C4H8GeO8 (P21/c): theory against experiment

Volume
- calculated, r2SCAN+rVV10: 8.55 Å³/atom
- experiment: 9.22 Å³/atom (diffraction)